| compound | space group | case | method | result | measured |
|---|---|---|---|---|---|
| orthorhombic TaCo | #51 | - | r²SCAN+rVV10 | density of electronic states g(E) within roughly 0.4 eV on either side of the Fermi level 0.943 states/eV per atom | - |
| monoclinic In4HgTe3 | #13 | - | r2SCAN meta-GGA | density of electronic states g(E) within roughly 0.4 eV on either side of the Fermi level 0.331 states/eV per atom | - |
| orthorhombic Y2Fe8SiGe | #71 | - | r2SCAN meta-GGA | density of electronic states g(E) within roughly 0.4 eV on either side of the Fermi level 0.648 states/eV per atom; spin polarisation near the Fermi level -22.85 %; highest spin magnetic moment among all atomic sites 2.439 μB | - |
| AgCo4MnSe8 | F-43m | - | HSE06 hybrid DFT | density of electronic states g(E) within roughly 0.4 eV on either side of the Fermi level 0.191 states/eV per atom; spin polarisation near the Fermi level 40.26 %; highest spin magnetic moment among all atomic sites 4.295 μB | - |
| trigonal Ti3TaSe8 | #164 | - | MS-B86bl | density of electronic states g(E) within roughly 0.4 eV on either side of the Fermi level 0.366 states/eV per atom | - |
| monoclinic CoAu3In2 | #8 | - | r2SCAN meta-GGA | density of electronic states g(E) within roughly 0.4 eV on either side of the Fermi level 0.392 states/eV per atom; spin polarisation near the Fermi level -17.72 %; highest spin magnetic moment among all atomic sites 1.736 μB | - |
| Ag2CuNTe4 | P-421m | - | HSEsol | density of electronic states g(E) within roughly 0.4 eV on either side of the Fermi level 0.268 states/eV per atom | - |
| monoclinic HfZrTiN3 | #10 | - | r2SCAN meta-GGA | density of electronic states g(E) within roughly 0.4 eV on either side of the Fermi level 0.341 states/eV per atom | - |
| tetragonal CuPTe3 | #136 | -1.5% biaxial strain in the (001) plane | HSE06 hybrid DFT | density of electronic states g(E) within roughly 0.4 eV on either side of the Fermi level 0.308 states/eV per atom | - |
| monoclinic Ca4CoNi3Ga8 | #8 | on the lattice of Ba4CoNi3Ga8 | r2SCAN meta-GGA | density of electronic states g(E) within roughly 0.4 eV on either side of the Fermi level 0.583 states/eV per atom | - |
| tetragonal MnAl3 | #136 | +1.6% biaxial strain in the (001) plane | MN15-L | density of electronic states g(E) within roughly 0.4 eV on either side of the Fermi level 0.303 states/eV per atom; spin polarisation near the Fermi level -22.18 %; highest spin magnetic moment among all atomic sites 1.774 μB | - |
| hexagonal NbS2 | #194 | on the lattice of NbSe2 | rev-vdW-DF2 | density of electronic states g(E) within roughly 0.4 eV on either side of the Fermi level 0.647 states/eV per atom | - |
| Ir8Ni3 | C2/m | - | WC | density of electronic states g(E) within roughly 0.4 eV on either side of the Fermi level 1.200 states/eV per atom | - |
| hexagonal MnGe | #191 | spins alternating (0001) planes | MVS | density of electronic states g(E) within roughly 0.4 eV on either side of the Fermi level 0.563 states/eV per atom; highest spin magnetic moment among all atomic sites 2.698 μB | MnGe (P213): ordered moment = 1.81 μB (for Mn, in a model of a helix of constant moment, at 1.8 K, by neutron diffraction, on a powder) |
| trigonal Nb3Mn5Co3Zn | #156 | - | AM05 | density of electronic states g(E) within roughly 0.4 eV on either side of the Fermi level 1.182 states/eV per atom; spin polarisation near the Fermi level -2.29 %; highest spin magnetic moment among all atomic sites 0.518 μB | - |
| monoclinic Ti2Ta2Se7Te | #6 | - | r²SCAN+D3(BJ) | density of electronic states g(E) within roughly 0.4 eV on either side of the Fermi level 0.429 states/eV per atom | - |